Computed values

PBE gives α-cristobalite SiO2 in P41212 a volumetric mass density of 2.18 g/cm³, an energy relative to competing phases of -337 meV per atom and a cohesion energy of 6.38 eV per atom. In experiments on SiO2 (P41212), the density is 2.26 g/cm³ (cristobalite, X-ray density, phase in fly ash sintered at 1200 C, X-ray diffraction) and the cohesive energy is 6.4 eV per atom (α-cristobalite).
vdW-DF-cx gives Bi2 Ge2 Po1 Te4 in P3m1 a volume of 30.7 Å3/atom.
r2SCAN gives Ta$_4$AlC$_3$ MAX phase a modulus of rigidity of 158 GPa and a Young's modulus of 391 GPa. Measurements on it find a shear modulus of 132 GPa and a Young's modulus of 324 GPa.
HSE06 gives LiBF$_4$ (lithium fluoroborate) in I4$_1$/amd a calculated smallest direct gap of 11.24 eV, a volumetric mass density of 2.55 g/cm³ and an energy relative to competing phases of 65 meV per atom. In experiments on LiBF4 (orthorhombic), the density is 1.967 g/cm³.